First-principles data

W3Li2 in I4/mmm, #139 by DFT-HSE06 → electronic DOS in a window of about ±0.4 eV centered on the Fermi energy 0.647 states/eV per atom, frequency of the highest optical mode at Γ in the computed cell 435.0 1/cm
BrF5 in Cmc21, #36, at 1.5 GPa by rVV10 (remark: without LO-TO splitting) → ω_max(Γ) 616 1/cm
Zn4Hg3S6Se in R3m, #160, at 1 GPa by Stillinger-Weber (force field) (remark: without LO-TO splitting) → ω_max(Γ) 458 1/cm
Zr2VMn in R-3m by DFT-HSE06 (remark: doubtful: the cells may be in different spin or electronic states, so their differences needn't come from the stated change) → V/N 20 Å^3/atom
TaPO5 in P4/nmm, #129 by HSE06+BSE → lowest direct exciton binding energy 1.529 eV, lowest optically allowed excitonic transition energy 5.130 eV, refractive index n at 589 nm with electron-hole interaction 1.963
Ti2C in P42/mnm, #136 by DFT (LDA) → electronic DOS in a window of about ±0.2 eV centered on the Fermi energy 0.690 states/eV per atom
Ag4SiGeSe6 in Cm, #8 by SevenNet-l3i5 (machine-learned potential) → V/N 26 Å^3/atom
HgBe3Se4 in P-43m by DFT-r2SCAN (remark: without LO-TO splitting) → ω_max(Γ) 513 1/cm
α-Ti in P63/mmc, #194 by TM → V/N 17 Å^3/atom [experiment: volume = 17.66 Å³/atom (diffraction)]
TaPd in P4/nmm, +1.5% biaxial strain in the (001) plane by HISS (remark: without LO-TO splitting) → ω_max(Γ) 205 1/cm
BaSr3Ca4Sb4 in Amm2, #38 by DFT-r2SCAN (remark: doubtful: the gap is so narrow that the bands may be inverted) → hole effective mass (harmonic mean over directions) 1.854 m₀
Si3Ge2Sn in P3m1, #156 by HISS → computed energy band gap 0.5 eV